Computed values

| Crystal | Symmetry | Case | observed | Method | Remark | Result |
|---|---|---|---|---|---|---|
| CaTlBi | F-43m, cubic | - | - | DFT-LDA | - | Fermi velocity averaged over the Fermi surface 6.082 10⁵ m/s |
| fluorite-type ScH2 | Fm-3m | - | volume 9.12 Å³/atom (diffraction) | DFT (PBEsol) | - | volume per atom 9 Å³ per atom |
| SrZn2Sb2 | P-3m1, trigonal | - | - | r2SCAN+D3(BJ) | doubtful | D(E) averaged from about 0.2 eV below to about 0.2 eV above EF 0.017 states/eV per atom |
| ZnCd5Te6 | P31m, trigonal | - | - | DFT (r2SCAN) | - | volume per atom 34 Å³ per atom |
| SiO2 | P2_13, cubic | - | SiO2 (amorphous, fused silica): band gap 9.0 eV (298 K) | DFT (PBEsol) | - | calculated VBM–CBM gap 6.1 eV |
| NiGe | Pm-3m, cubic | - | - | DFT (r2SCAN) | - | D(E) averaged from about 0.2 eV below to about 0.2 eV above EF 0.461 states/eV per atom; Fermi velocity averaged over the Fermi surface 6.769 10⁵ m/s |
| Li2Ga | Cmcm, orthorhombic | +1% biaxial strain parallel to (010) | unstrained Li2Ga (Cmcm): volume 15.83 Å³/atom (diffraction) | PET-OMat-S (machine-learned potential) | - | volume per atom 16 Å³ per atom |
| InAl5P6 | Cm, monoclinic | - | - | PET-OMAD-S (machine-learned potential) | without LO-TO splitting | highest phonon wavenumber at q = 0 (without LO–TO splitting) 448 1/cm |
| Pb2CuTeO6 | I4/m, tetragonal | -1% biaxial strain parallel to (001) | - | PBE+U | - | net magnetic moment μ 0.1 Bohr magnetons per atom |
| ScAl2BN4 | Cm, monoclinic | - | - | PBE+D3(BJ) | - | volume per atom 9 Å³ per atom |
| ScBi | Fm-3m, cubic | cell parameters taken from ScSb | - | DFT (r2SCAN) | - | D(E) averaged from about 0.2 eV below to about 0.2 eV above EF 0.158 states/eV per atom; Fermi velocity averaged over the Fermi surface 6.815 10⁵ m/s |
| ScSi2VO8 | I-4m2, tetragonal | - | - | DFT-LDA | - | heat of formation -2.9 eV/atom |
| W2MoReS8 | Pmm2, orthorhombic | - | - | GFN1-xTB (tight binding) | doubtful: it relaxed to a cell whose proportions differ from the given one's by over 8% | D(E) averaged from about 0.4 eV below to about 0.4 eV above EF 0.217 states/eV per atom; Hill shear modulus 25.17 GPa; Hill-averaged Young's modulus 65.66 GPa |
| zinc-blende FeO | F-43m, cubic | cell parameters taken from ZnO | - | hybrid DFT (HSE06) | - | calculated VBM–CBM gap 0.0 eV |
| In2AlTe2S2 | P3m1, trigonal | at 4.5 GPa | - | PBE+D3(BJ) | - | volume per atom 25 Å³ per atom |
| Al3InP4 | P-43m | +0.5% uniaxial strain along [001] | - | B3LYP | - | calculated direct gap Eg,dir 3.025 eV |
| TaPtSe4 | C2/m | at 3 GPa | - | DFT-LDA | - | volume per atom 20 Å³ per atom |
| In2AlAs3 | I-4m2, tetragonal | -1.2% biaxial strain parallel to (110) | - | HSE06@PBE | - | calculated VBM–CBM gap 0.7 eV |
| Pb8Cd2S5Te5 | Cm | +2% uniaxial strain along [100], other dimensions held | - | DFT (PBE) | doubtful | orientationally averaged effective hole mass (harmonic average) 0.727 m_e |
| ordered LiIn0.5Al0.5 | Fm-3m, cubic | cell parameters taken from Li2AgAl | - | DFT (PBE) | - | mean nearest-neighbour (NN) spacing 2.723 Å; mean bond length between the In site and its 8 nearest neighbours 2.723 Å |
| MgCdZnTe3 | P3m1, trigonal | - | - | DFT-LDA | - | average electron effective mass 0.09 m_e |
| YAlGa2N4 | I-4, tetragonal | - | - | DFT (PBEsol) | - | average electron effective mass 0.25 m_e |
| CaCO3 | Pnma, orthorhombic | uniaxial strain ε = +1% along [001] | unstrained CaCO3 (Pnma): volume 11.35 Å³/atom (diffraction) | PET-MAD-S 1.6 (machine-learned potential) | - | volume per atom 12 Å³ per atom |
| CuCo2AlO4 | C2/m, monoclinic | at 6 GPa | - | DFT (PBEsol) | - | D(E) averaged from about 0.2 eV below to about 0.2 eV above EF 0.349 states/eV per atom |